Calculated properties

Formula, Symmetry, Case, Functional, Remark, Result, expt.
sphalerite (zinc sulfide), -, -, DFT-HSE06, -, B0 75 GPa, bulk modulus = 75 GPa (zincblende)
hexagonal Mn5Si3, P63/mcm, -, PBE+D3, -, ΔEf -0.45 eV/atom, "formation enthalpy = -48 kcal/mol (D88, 298 K)"
Ti5Ge3, P6_3/mcm, -, rVV10, -, magnetization M 0.00 μB per atom, -
tetragonal zircon bismuth vanadate, -, -, AM05, -, G_iso 37.7 GPa; isotropic modulus of elasticity E 102 GPa; isotropic Poisson's ratio 0.352; elastic tensor component C11 185 GPa; elastic tensor component C12 42.3 GPa; elastic tensor component C13 85.7 GPa, -
LaB6 (lanthanum hexaboride), Pm-3m, -, "PBEsol, at 300 K with vibrations, on the crystal relaxed again in that", -, average volume per atom 10.2 A^3/atom, volume = 10.26 Å³/atom (diffraction)
InSb2S4Cl, C2/m, geometry: r2SCAN-rVV10, evGW0, -, calculated energy band gap 2.46 eV, band gap = 1.8 eV (UV-vis diffuse reflectance)
Cs2Hg3S4, Ibam, geometry: r2SCAN-rVV10, mBJ, -, calculated energy band gap 2.90 eV, band gap = 2.81 eV (direct)
cubic Laves phase LaRu2, -, -, vdW-DF3-opt2, -, ΔEf -0.11 eV/atom, -
InI (indium(I) iodide), Cmcm, -, B3LYP, it relaxed far from the starting structure, average volume per atom 71.2 A^3/atom, volume = 37.35 Å³/atom (diffraction)
chalcopyrite copper iron sulfide, -, -, DFT (LDA), -, μ_spin(Fe) 1.98 μ_B, "ordered moment = 3.57 μB (chalcopyrite, tetragonal, for Fe, 4.2 K, powder neutron diffraction)"
BeSO4, I-4, -, rVV10, -, ΔEf -1.88 eV/atom, "formation enthalpy = -288.05 kcal/mol (α, 298 K)"
antifluorite potassium oxide, -, -, HSEsol, -, ΔEf -1.04 eV/atom, "formation enthalpy = -86.4 kcal/mol (anti-fluorite, 298 K)"
wurtzite copper hydride, -, -, B3LYP, -, G_iso 34.6 GPa; isotropic modulus of elasticity E 91.9 GPa; isotropic Poisson's ratio 0.328; elastic tensor component C11 135 GPa; elastic tensor component C12 67.2 GPa; elastic tensor component C13 65.3 GPa, -
tetragonal bismuth oxybromide, P4/nmm, -, DFT-r2SCAN, -, ΔEf -1.24 eV/atom, "formation enthalpy = -297 kJ/mol, or -1.03 eV/atom"
B2 TiOs, Pm-3m, -, "HSE06, corrected for spin-orbit coupling", -, ΔEf -0.90 eV/atom, -
Bi4Si3O12, I-43d, -, r2SCANh, -, G_iso 56.8 GPa; isotropic modulus of elasticity E 132 GPa; isotropic Poisson's ratio 0.161; elastic tensor component C11 144 GPa; elastic tensor component C12 25.0 GPa; elastic tensor component C13 25.0 GPa, -
Tl6SeI4, P4/mnc, -, r2SCAN+D4, -, average volume per atom 39.3 A^3/atom, volume = 37.04 Å³/atom (diffraction)
Li2B4O7 (lithium tetraborate), I4_1cd, -, revPBE, -, ΔEf -2.30 eV/atom, formation enthalpy = -3363.9 kJ/mol
half-Heusler niobium iron antimonide, -, -, PBE+D3, -, μ_spin(Nb) 0.00 μ_B; μ_spin(Fe) 0.00 μ_B, -
claudetite (arsenic trioxide), -, -, revPBE, it relaxed far from the starting structure, ΔEf -1.09 eV/atom, "formation enthalpy = -313 kcal/mol for As4O6 (monoclinic, 298 K)"
A15 Zr3Au, Pm-3n, -, r2SCAN+D4, -, unit-cell edge length a 5.498 Å, a = 5.482 Å (A15)
pyrite-type rhodium diselenide, -, -, vdW-DF-cx, -, unit-cell edge length a 6.019 Å, a = 6.002 Å (pyrite)
CsMnBr3 (cesium manganese bromide), P6_3/mmc, -, BLYP, -, average volume per atom 38.0 A^3/atom, volume = 32.76 Å³/atom (diffraction)
BaMnO3 (barium manganite), P6_3mc, -, B3LYP, -, calculated min. direct gap 4.17 eV, -